compound & symmetry & case & method & calculated smallest direct gap [eV] & lab value \\
\hline
InGaSe2 & P63mc & - & r2SCAN+rVV10 & 0.816 & - \\
HgCd2S2Se & P3m1 & (11-20) facet, 8.4 Å thick layer & GLLB-SC & 2.341 & - \\
ordered Mg0.75Zn0.25O & P4/mmm & (110) facet, 10.6 Å thick layer & r2SCANh & 4.399 & - \\
orthorhombic SiP & - & sheet, layer number N = 1 & HSE06@PBE & 2.600 & bulk SiP (Cmc21): band gap = 1.71 eV \\